Crystal; Space group; Functional; Remark; Result; measured
MgMnN2; I-42d; r2SCAN; -; "largest local moment 2.28 μ_B; saturation magnetic polarisation Js 0.00 T; magnitude of the spin polarisation of the Fermi-level density of states 0.0 %; energetic preference for ferromagnetism over the lowest-lying alternative ordering -13.3 meV per magnetic atom"; -
EuKO4P; P2_1/m; r²SCAN+rVV10; the magnetic order is undecided; "largest local moment 6.75 μ_B; saturation magnetic polarisation Js 0.75 T; energetic preference for ferromagnetism over the lowest-lying alternative ordering 0.0 meV per magnetic atom"; -
F7MnTi; C2/c; r²SCAN+U; the magnetic order is undecided; "largest local moment 3.30 μ_B; saturation magnetic polarisation Js 0.00 T; energetic preference for ferromagnetism over the lowest-lying alternative ordering -0.4 meV per magnetic atom"; -
PSiV2; Pmn2_1; r2SCAN; -; "largest local moment 0.33 μ_B; saturation magnetic polarisation Js 0.01 T; magnitude of the spin polarisation of the Fermi-level density of states 2 %; energetic preference for ferromagnetism over the lowest-lying alternative ordering -1 meV per magnetic atom"; -
Gd3O4; C2/m; PBE; -; "largest local moment 6.78 μ_B; saturation magnetic polarisation Js 0.00 T; energetic preference for ferromagnetism over the lowest-lying alternative ordering -8 meV per magnetic atom"; -
Ca2Mn2AsBr5; P-3m1; r²SCAN+U+rVV10; -; "largest local moment 4.25 μ_B; saturation magnetic polarisation Js 0.00 T; energetic preference for ferromagnetism over the lowest-lying alternative ordering -227 meV per magnetic atom"; -
AgBr4Mn; Fdd2; r²SCAN+U; -; "largest local moment 4.52 μ_B; saturation magnetic polarisation Js 0.28 T; magnitude of the spin polarisation of the Fermi-level density of states 88 %; energetic preference for ferromagnetism over the lowest-lying alternative ordering 10 meV per magnetic atom"; -
B10Mn3; C2/m; r2SCAN; -; "largest local moment 0.79 μ_B; saturation magnetic polarisation Js 0.00 T; magnitude of the spin polarisation of the Fermi-level density of states 0.0 %; energetic preference for ferromagnetism over the lowest-lying alternative ordering -13 meV per magnetic atom"; -
tungsten(IV) chloride; Cmmm; r2SCAN; -; "largest local moment 0.93 μ_B; saturation magnetic polarisation Js 0.00 T; energetic preference for ferromagnetism over the lowest-lying alternative ordering -87 meV per magnetic atom"; -
KMgCrF6; R3m; r²SCAN+U; -; "largest local moment 2.41 μ_B; saturation magnetic polarisation Js 0.00 T; energetic preference for ferromagnetism over the lowest-lying alternative ordering -20 meV per magnetic atom"; -
TlYbF3; Pm-3m; HSE06; -; "largest local moment 0.10 μ_B; saturation magnetic polarisation Js 0.01 T"; -
Ba2HfO6Re; P4/mmm; r2SCAN; -; "largest local moment 1.27 μ_B; saturation magnetic polarisation Js 0.23 T"; -
Ba3FeO5; Fmmm; r²SCAN+U; the magnetic order is undecided; "largest local moment 3.16 μ_B; saturation magnetic polarisation Js 0.30 T; magnitude of the spin polarisation of the Fermi-level density of states 100 %; energetic preference for ferromagnetism over the lowest-lying alternative ordering 1 meV per magnetic atom"; -
F6HgNiRb2; P4/mmm; r²SCAN+U; -; "largest local moment 1.72 μ_B; saturation magnetic polarisation Js 0.00 T; energetic preference for ferromagnetism over the lowest-lying alternative ordering -33 meV per magnetic atom"; -
Na2UF6; P21/c; r²SCAN+U; the magnetic order is undecided; "largest local moment 1.67 μ_B; saturation magnetic polarisation Js 0.16 T; energetic preference for ferromagnetism over the lowest-lying alternative ordering 0.0 meV per magnetic atom"; -
CrF6KNi; P-31c; r²SCAN+U+rVV10; the magnetic order is undecided; "largest local moment 2.41 μ_B; saturation magnetic polarisation Js 0.09 T; energetic preference for ferromagnetism over the lowest-lying alternative ordering 0.0 meV per magnetic atom"; -
Cl6HgMnRb2; Fm-3m; r2SCAN; -; "largest local moment 4.34 μ_B; saturation magnetic polarisation Js 0.00 T; energetic preference for ferromagnetism over the lowest-lying alternative ordering -39 meV per magnetic atom"; -
SrLa3FeN4; P4/nmm; r2SCAN; the magnetic order is undecided; "largest local moment 2.54 μ_B; saturation magnetic polarisation Js 0.00 T; magnitude of the spin polarisation of the Fermi-level density of states 0.0 %; energetic preference for ferromagnetism over the lowest-lying alternative ordering -3 meV per magnetic atom"; -
FeNa5S4; P2_1/m; r²SCAN+rVV10; -; "largest local moment 3.67 μ_B; saturation magnetic polarisation Js 0.00 T; energetic preference for ferromagnetism over the lowest-lying alternative ordering -26 meV per magnetic atom"; -
NaTl2CeI6; Fm-3m; r²SCAN+U; the magnetic order is undecided; "largest local moment 1.02 μ_B; saturation magnetic polarisation Js 0.03 T; energetic preference for ferromagnetism over the lowest-lying alternative ordering 0.0 meV per magnetic atom"; -
PaHfRh2; Fm-3m; r2SCAN; -; "largest local moment 0.47 μ_B; saturation magnetic polarisation Js 0.13 T; magnitude of the spin polarisation of the Fermi-level density of states 41 %; energetic preference for ferromagnetism over the lowest-lying alternative ordering 10.3 meV per magnetic atom"; -
FeLiNi3O5; Cm; r²SCAN+U; -; "largest local moment 3.93 μ_B; saturation magnetic polarisation Js 0.00 T; energetic preference for ferromagnetism over the lowest-lying alternative ordering -109.4 meV per magnetic atom"; -
CsNaMn2As2; P4mm; r²SCAN+rVV10; -; "largest local moment 3.97 μ_B; saturation magnetic polarisation Js 0.00 T; energetic preference for ferromagnetism over the lowest-lying alternative ordering -408.6 meV per magnetic atom"; -
BiMnPt; F-43m; r2SCAN; -; "largest local moment 4.24 μ_B; saturation magnetic polarisation Js 0.77 T; magnitude of the spin polarisation of the Fermi-level density of states 23 %; energetic preference for ferromagnetism over the lowest-lying alternative ordering 94 meV per magnetic atom"; -
CoF5Hg; C2/c; r²SCAN+U; -; "largest local moment 3.09 μ_B; saturation magnetic polarisation Js 0.00 T; energetic preference for ferromagnetism over the lowest-lying alternative ordering -60 meV per magnetic atom"; -
Cu4MnSn; F-43m; r2SCAN; -; "largest local moment 4.25 μ_B; saturation magnetic polarisation Js 0.00 T; magnitude of the spin polarisation of the Fermi-level density of states 0.0 %; energetic preference for ferromagnetism over the lowest-lying alternative ordering -53 meV per magnetic atom"; ordered moment 4.7 μB (for Mn, at 22 K, by neutron diffraction)
Cl8ReSn; Immm; r²SCAN+rVV10; the magnetic order is undecided; "largest local moment 0.59 μ_B; saturation magnetic polarisation Js 0.05 T"; -
BMoO3; R-3c; r²SCAN+U; -; "largest local moment 1.83 μ_B; saturation magnetic polarisation Js 0.00 T; energetic preference for ferromagnetism over the lowest-lying alternative ordering -9 meV per magnetic atom"; -
Mn3RbScTe5; P2_1; r²SCAN+rVV10; -; "largest local moment 4.39 μ_B; saturation magnetic polarisation Js 0.00 T; energetic preference for ferromagnetism over the lowest-lying alternative ordering -110 meV per magnetic atom"; -
CoFe2N4Si; Pmn2_1; r2SCAN; -; "largest local moment 3.35 μ_B; saturation magnetic polarisation Js 0.00 T; energetic preference for ferromagnetism over the lowest-lying alternative ordering -468 meV per magnetic atom"; -
CrVO4-type titanium(III) orthophosphate; -; r2SCAN; -; "largest local moment 0.66 μ_B; saturation magnetic polarisation Js 0.00 T; energetic preference for ferromagnetism over the lowest-lying alternative ordering -37 meV per magnetic atom"; -
CuF6FeLi; P4_2nm; r2SCAN; -; "largest local moment 3.96 μ_B; saturation magnetic polarisation Js 0.00 T; energetic preference for ferromagnetism over the lowest-lying alternative ordering -22 meV per magnetic atom"; -